{"formula": "SrNi2P2", "sg": "No. 139", "case": "-1.2% equibiaxial strain in (110)", "xc": "rSCAN", "calculated band-gap energy [eV]": 0.00, "experiment": "unstrained SrNi2P2 (Immm): band gap = 0 eV (a metal, no gap)"}
{"formula": "Hf3ZrP4O2", "sg": "No. 38", "xc": "vdW-DF2", "density of states within about 0.2 eV of the Fermi energy [states/eV per atom]": 0.151}
{"formula": "Nb3W", "sg": "No. 71", "xc": "r²SCAN", "bulk modulus B [GPa]": 203}
{"formula": "Pt5Ni7", "sg": "P2", "xc": "EV93", "net magnetization [Bohr magnetons per atom]": 0.55}
{"formula": "Fe5Ni4Si3", "sg": "Imm2", "case": "Imm2 order with 50% unlike pairs", "xc": "r²SCAN", "remark": "doubtful: it includes the strain energy of another functional's geometry", "ΔE relative to the Imm2 ordered structure (67% unlike pairs) [meV/atom]": 60.74}
{"formula": "Cd7STe6", "sg": "No. 160", "case": "-0.5% equibiaxial strain in (0001)", "xc": "HSE", "unit-cell parameter a [Å]": 4.550, "c-axis length [Å]": 78.79, "mass density [g cm⁻³]": 5.589, "mean nearest-neighbour distance [Å]": 2.770, "shortest bond length from S to its first coordination sphere [Å]": 2.552, "first-shell S bond distance (max.) [Å]": 2.702}
{"formula": "Cs2PoBr6", "sg": "Fm-3m", "xc": "GGA-PBEsol", "calculated minimum vertical band gap [eV]": 2.710}
{"formula": "Sr2W3O8", "sg": "C2/m", "xc": "r²SCAN", "mass density [g cm⁻³]": 8.167, "mean nearest-neighbour distance [Å]": 2.086, "unit-cell parameter a [Å]": 12.33, "length of lattice vector b [Å]": 5.864, "c-axis length [Å]": 4.958, "β (conventional cell) [degrees]": 104.1}
{"formula": "NbWZr2S8", "sg": "No. 156", "xc": "r²SCAN-L", "density of states within about 0.4 eV of the Fermi energy [states/eV per atom]": 0.344}
{"formula": "SrSnO3", "sg": "P4/mbm", "xc": "r²SCAN", "calculated band-gap energy [eV]": 2.37, "experiment": "SrSnO3 (perovskite, Pnma): optical gap = 4.06 eV"}
{"formula": "lanthanum monosilicate", "sg": "No. 15", "case": "+3% biaxial strain in (001), no Poisson relaxation", "xc": "GGA-PBEsol", "E(ε) − E(0) [meV/atom]": 18.23, "average in-plane stress (tensile positive) [GPa]": 5.951}
{"formula": "InGa3P2Sb2", "sg": "No. 35", "case": "ε_[100] = +3%, uniaxial", "xc": "r²SCAN", "first-shell Sb bond distance (max.) [Å]": 2.756, "⟨ε⊥⟩ [%]": -0.699}
{"formula": "Ca2IrAlO6", "sg": "C2/m", "xc": "vdW-DF2", "calculated band-gap energy [eV]": 0.00}
{"formula": "FeMgSe", "sg": "No. 164", "xc": "rev-vdW-DF2", "optical reflectivity at a wavelength of 589 nm [%]": 32.10, "refractive index at a wavelength of 589 nm": 2.271, "extinction coefficient at 589 nm": 1.637, "refractive index at a wavelength of 193 nm": 2.117, "extinction coefficient at 193 nm": 1.820}
{"formula": "iridium(IV) fluoride", "sg": "No. 43", "case": "external pressure of 2.5 GPa", "xc": "HSE12s", "net magnetization [Bohr magnetons per atom]": 0.20}
{"formula": "NiGeF4", "sg": "C2/c", "case": "at 3 GPa", "xc": "LDA", "largest local magnetic moment (spin contribution) [μ_B]": 1.652}